First-principles data

Calculations on Tl3SeBr (space group Cmcm) with hybrid DFT (HSE06) yield a calculated smallest direct gap of 0.91 eV.

With HSE06+D3, we obtain for Cs2Mg(CO3)2 (space group R-3m) a calculated smallest direct gap of 6.01 eV, a ρ_calc of 4.16 g/cm³ and a decomposition energy (negative if stable) of 41 meV atom⁻¹.

Calculations on ilmenite NaBiO3 (space group R-3) with DFT-PBEsol yield a ρ_calc of 6.41 g/cm³. Measurements on it find a density of 6.5 g/cm³ (given as relative density).

Calculations on the H3CO-Si(O)(O)-Si-H dimer structure (ε = +1.5%) with VASP (PBE, half hole) yield a shift of the oxygen 1s core level of 0.48 eV and a shift in 2p binding energy of the Si atom on the left of 2.64 eV.

Calculations on matlockite-type YOCl with DFT (r2SCAN) yield a formation energy from the elements of -3.42 eV/atom. As measured, it has a formation enthalpy of -1005 kJ/mol (powder, 298 K, solution calorimetry in 4 N HCl).

Calculations on GaSb with 5% GaAs, doped with 10^20.3 cm⁻³ Zn, grown at 500 °C with anion share 0.6 and 10^−1 bar of hydrogen, annealed at 400 °C with HSE (33% exact exchange) with PBEsol spin-orbit shift yield an acceptor binding energy of 0.0113 eV.

With DFT-PBE, we obtain for a hexagonal SrPt(10-12) slab (space group P63/mmc, no. 194) a γ_surf of 0.76 J m-2.

With r²SCAN+rVV10, we obtain for trigonal MnF2 (space group P-3m1, no. 164) a net spin moment of 0.00 Bohr magnetons per atom.

Calculations on Li2SeO4·H2O (space group P21) with DFT (r2SCAN) yield a net spin moment of 0.00 Bohr magnetons per atom.

With DFT (r2SCAN), we obtain for rhombohedral NdCdPO (space group R-3m, no. 166) (remark: 4f moments left out) a net spin moment of 0.00 Bohr magnetons per atom.

With r²SCAN+rVV10, we obtain for monoclinic Sc4O4SeS (space group P2/m, no. 10) a net spin moment of 0.00 Bohr magnetons per atom.

Calculations on PbThF8 (space group P-1) with DFT (r2SCAN) yield a ρ_calc of 6.90 g/cm³, a decomposition energy (negative if stable) of 24 meV atom⁻¹ and an atomisation energy per atom of 4.82 eV/atom.